[RPA@PBEsol] MnCo2Ge in Fm-3m (remark: doubtful: it includes the strain energy of another functional's geometry): E_f = -0.24 eV atom⁻¹; vs observed: formation enthalpy -127 kJ/mol (give or take 0.031, at 298 K, by direct synthesis calorimetry)
[PBEsol] Ga5Ru2Ba in Immm, +0.5% equibiaxial strain in (001): cell volume per atom = 19.3 A^3/atom
[PBEsol] B2 indium phosphide: electronic density of states near the Fermi level (within about 0.2 eV) = 0.562 states/eV per atom, mean Fermi speed = 9.662 10⁵ m/s
[r2SCAN] chromium(III) selenide (Cr2Se3) in P-31c, +1% equibiaxial strain in (0001): cell volume per atom = 20.7 A^3/atom; vs observed: unstrained Cr2Se3 (R-3): volume 19.49 Å³/atom (diffraction)